Calculated properties

Within PBE+D3(BJ), a free-standing 2D crystal of Ga<sub>2</sub>SSe [P3m1] (3 monolayers) (remark: doubtful) is found to have a CBM depth below vacuum of 4.5 eV.
Within r²SCAN, H<sub>4</sub>LiNaPt [I-4m2] is found to have a G<sub>Hill</sub> of 13.79 GPa, a polycrystalline Young's modulus (Hill) of 35.85 GPa, a highest Gamma-point phonon wavenumber of the calculated cell of 2122 cm⁻¹, a mixing energy relative to Na<sub>2</sub>PtH<sub>4</sub> and Li<sub>2</sub>PtH<sub>4</sub> in the I4/mmm structure of 21.29 meV atom⁻¹, a Poisson's ratio (Hill) of 0.300 and a longitudinal sound velocity v<sub>l</sub> (polycrystalline) of 3.165 km s⁻¹.
Within GGA-PBE, GeNa<sub>2</sub>O<sub>4</sub>Zn [C2/m] is found to have an incompressibility of 110 GPa.
Within LDA, L10 CoPt [P4/mmm] is found to have a density of electronic states g(E) within roughly 0.4 eV on either side of the Fermi level of 1.299 states/eV per atom, an electron spin polarization in an energy window around E<sub>F</sub> of -43.84 % and a maximum atom-resolved spin moment of 1.716 μ_B. In the lab, it shows an ordered moment of 1.7 μB (for Co, on a powder).